First-principles data

## SnSi3O8 in P3, at 1.5 GPa
LAK results
computed min. direct gap: 4.245 eV

## ordered GaTe₀.₅S₀.₅ in P6̄m2, hexagonal, +1.5% biaxial strain in the (0001) plane
PBE+D3(BJ) results
remark: doubtful: differences from other cells or methods may come from unequal k-meshes, smearings or other settings; without LO-TO splitting
highest optical phonon frequency at Γ: 298 cm-1

## WReSe₂Te₂ in P6̄m2, hexagonal
DFT (PBEsol) results
remark: doubtful: it includes the strain energy of another functional's geometry
E_f: -0.10 eV atom⁻¹

## In₆Se₅S, two-dimensional structure, +1% biaxial strain in its plane
r2SCAN meta-GGA results
E_vac − E_VBM: 6.19 eV

## TiWO5 in Pm, +1% biaxial strain in the (001) plane
optB88-vdW results
remark: doubtful
CBM effective mass: 0.74 m₀

## ordered CsPbCl₁.₅I₁.₅ in P4̄m2, tetragonal
DFT (PBE) results
computed bandgap energy: 1.89 eV

## RbAgIn₂Br₈ in P1̄, triclinic, at 1 GPa
r2SCAN meta-GGA results
largest In–ligand distance in the first coordination shell: 2.821 Å
change in cell volume: -4.410 %

## Rb₃NbO₈ in I4̄2m, tetragonal
DFT (PBE) results
CBM effective mass: 2.26 m₀

## ordered PbGe₁.₅Si₁.₅ in Cm, monoclinic
PET-OMAD-S (machine-learned potential) results
average volume per atom: 25.4 Å^3/atom

## In2PBi in R3m
PBEsol+D3(BJ) results
DOS within ~0.2 eV of E_F: 0.151 states/eV per atom
average v_F: 3.766 10⁵ m/s

## Fe₂CoPt₃Ni₂ in Pmm2, orthorhombic
DFT-LDA results
net magnetic moment μ: 1.28 μB/atom

## Al3V3N8 in R-3m, -4.5% biaxial strain in the (0001) plane
PET-MAD-S 1.6+D3(BJ) (machine-learned potential) results
average volume per atom: 9.0 Å^3/atom

## K₂PtC₂ in P3̄m1, trigonal, +3.6% shear strain between [11-20] and [1-100]
HSE06@PBE results
computed min. direct gap: 1.652 eV

## MgSnN₂ in R3m, rhombohedral
DFT (PBEsol) results
lowest zone-center optical phonon frequency (negative if imaginary): 120.0 cm-1

## B₂NP in P3m1, trigonal
GFN1-xTB (tight binding) results
single-crystal elastic constant C13: 80.04 GPa
single-crystal elastic constant C33: 621.3 GPa
single-crystal elastic constant C44: 149.1 GPa

## ordered InP₀.₅As₀.₂₅Sb₀.₂₅ in R3m, rhombohedral
DFT (PBE) results
unit-cell parameter a: 4.369 Å
c-axis lattice parameter: 42.98 Å
crystallographic density D_x: 5.034 g/cm^3
average nearest-neighbour interatomic distance: 2.637 Å

## ordered Hf₀.₅Zr₀.₅O₂ in P4̄m2, tetragonal
PBE0@PBE results
computed min. direct gap: 7.057 eV

## ZnFePBr, two-dimensional structure
DFT-LDA results
remark: not the ground state; doubtful
vacuum work function: 5.46 eV

## NaInI₂O₆ in Pc, monoclinic, on the lattice of NaLiI2O6
DFT (PBEsol) results
computed bandgap energy: 0.61 eV

## SnMo₂ReS₈ in P6̄m2, hexagonal
PBE+D3(BJ) results
computed bandgap energy: 0.00 eV

## TlInS₂-II in R3̄m, rhombohedral, +6.75% shear strain between [0001] and [11-20]
GW (G₀W₀@PBE) results
computed min. direct gap: 1.650 eV
measured: unstrained TlInS2 (monoclinic layered, C2/c): smallest direct gap = 2.28 eV (300 K, optical measurements)

## MoRu2Ni in P-6m2
PET-OMat-S (machine-learned potential) results
single-crystal elastic constant C44: 96.61 GPa
VRH Poisson's ratio: 0.314
isotropic aggregate V_P: 5.937 km/s
transverse sound velocity v_t of the polycrystalline aggregate: 3.095 km/s
Θ_D (elastic): 431.3 K

## Pb5GeSi2 in Cm
r2SCAN meta-GGA results
computed bandgap energy: 0.00 eV

## GaAl₆N₇ in R3m, rhombohedral, -1.5% biaxial strain in the (0001) plane
r2SCAN+D3(BJ) results
m_h* (harmonic average over directions): 0.716 m₀